First-principles data

Q: What does LDA give for PbSiGe₂ in #115 (remark: doubtful)?
A: The density of states within about 0.2 eV of the Fermi level is 0.097 states/eV per atom.

Q: What does PBE0 give for InGa₂Al₃N₆ in #156?
A: The calculated smallest direct gap is 3.123 eV.

Task: estimate the PET-MAD-S 1.6+D3(BJ) (machine-learned potential) result for LiGaSiO4 in C2/m.
Answer: volume 9.3 Å³/atom
Experiment gives LiGaSiO4 (R3) a volume of 11.64 Å³/atom (diffraction).

Task: estimate the PBEsol result for HgZn₅Se₆ in #6.
Answer: mean electron effective mass 0.06 m_e

Q: What does PET-OMAD-S (machine-learned potential) give for InAlPSb in #156 (+0.75% equibiaxial strain in (112̄0))?
A: The lowest optical phonon at the zone centre (negative if imaginary) is 47.43 cm⁻¹.

Task: estimate the LDA result for WMo2C3 in P-6m2.
Answer: density of states within about 0.2 eV of the Fermi level 0.193 states/eV per atom

Task: estimate the PBE result for Sr₂HfNbO₆ in #123.
Answer: density 6.532 g/cm³, mean distance to the nearest neighbour 2.213 Å, lattice constant a 4.097 Å, lattice constant c 8.221 Å and mean distance from the Nb site to its 6 nearest neighbours 2.043 Å

Q: What does r2SCAN give for Rb2WCl6 in Fm-3m?
A: The density of states within about 0.2 eV of the Fermi level is 1.253 states/eV per atom.

Q: What does LDA give for CdIn₂Se₂Te₂ in #5?
A: The volume is 30.4 Å³/atom.

Task: estimate the PBE result for cubic SrTiO₃ (+2% (001) biaxial strain, out-of-plane dimension fixed) (remark: doubtful).
Answer: hole mass (harmonic mean over directions) 1.228 m_e

Task: estimate the PBEsol+U result for LuGaAl2O6 in Cm.
Answer: hole mass (harmonic mean over directions) 2.286 m_e

Task: estimate the PET-OMat-S (machine-learned potential) result for Zr₄C₃N in #166.
Answer: formation energy -1.18 eV/atom

Task: estimate the PET-MAD-S 1.6 (machine-learned potential) result for PbSiC₂ in #156.
Answer: formation energy 0.84 eV/atom

Q: What does PET-OMAD-S (machine-learned potential) give for ordered Sn₀.₁₂₅Si₀.₈₇₅ in #8?
A: The formation energy is 0.07 eV/atom.

Q: What does PBEsol give for BAl₂N₃ in #156 (P = 3 GPa)?
A: The change in volume is -1.267 %.

Q: What does rev-vdW-DF2 give for ordered W₀.₂₅Mo₀.₇₅Te₂ in #25?
A: The lattice constant a is 3.535 Å, the lattice constant b is 14.07 Å, the lattice constant c is 6.124 Å, the density is 8.136 g/cm³, the mean distance to the nearest neighbour is 2.732 Å and the shortest distance from Te to its first shell of neighbours is 2.731 Å.

Task: estimate the CHGNet 0.3.0+D3(BJ) (machine-learned potential) result for InAlP2 in P-4m2 (+0.5% biaxial strain in the (001) plane).
Answer: energy relative to the unstrained cell 0.186 meV/atom and mean in-plane stress, positive in tension 0.229 GPa

Q: What does PET-OMAD-S (machine-learned potential) give for TaNbO₅ in #25 (uniaxial strain ∥ [001]: -1%)?
A: The energy relative to the unstrained cell is 1.301 meV/atom and the uniaxial stress, positive in tension is -3.167 GPa.

Q: What does PBE+rVV10L give for TiW2NbCo8 in R3m (remark: doubtful: it includes the strain energy of another functional's geometry)?
A: The formation energy is -0.11 eV/atom.

Task: estimate the r2SCAN result for GeTiO4 in P312 (+1% biaxial strain in the (0001) plane, other dimensions held).
Answer: mean electron effective mass 1.96 m_e

Task: estimate the PBE result for NiPd in #164 (-1.5% [112̄0] uniaxial strain, lateral dimensions fixed).
Answer: density of states within about 0.2 eV of the Fermi level 1.655 states/eV per atom, spin polarisation near the Fermi level -56.91 %, largest spin moment on one atom 0.753 μB, energy relative to the unstrained cell 2.791 meV/atom and uniaxial stress, positive in tension -4.610 GPa

Q: What does rev-vdW-DF2 give for Ge₂SbGaTe₅ in #156 (-1.6% equibiaxial strain in (0001))?
A: The lattice constant a is 4.127 Å, the lattice constant c is 17.06 Å, the density is 6.430 g/cm³, the mean distance to the nearest neighbour is 2.911 Å, the shortest distance from Ge to its first shell of neighbours is 2.912 Å and the longest distance from Ge to its first shell of neighbours is 2.996 Å.

Q: What does GFN1-xTB (tight binding) give for ordered Si₀.₅Ge₀.₁₂₅Sn₀.₃₇₅ in #3 (-3% (001) biaxial strain, out-of-plane dimension fixed)?
A: The energy relative to the unstrained cell is 13.98 meV/atom and the mean in-plane stress, positive in tension is -1.034 GPa.

Task: estimate the GW (G₀W₀@PBEsol) result for ordered In₀.₂₅Ga₀.₇₅Te in #156 (remark: doubtful: the step to a band edge, which was taken from another method's bands, may not hold here).
Answer: calculated smallest direct gap 0.880 eV